Compound, expt., Functional, Remark, Result
Heusler Ni₂NbSn, -, r²SCAN+rVV10, -, atomisation energy per atom 5.24 eV per atom
rock-salt NiO, -, r²SCAN, in its own antiferromagnetic order, magnetic moment 0.00 μ_B/atom
beta-LiGaO₂, "electronic permittivity 3.017 (along c, ellipsometry)", r²SCANh, -, high-frequency relative permittivity 3.01
AlB2-type CrB₂, "formation enthalpy -119.4 kJ/mol (298 K, solute-solvent drop calorimetry)", r²SCAN+D3, -, ΔEf -0.37 eV per atom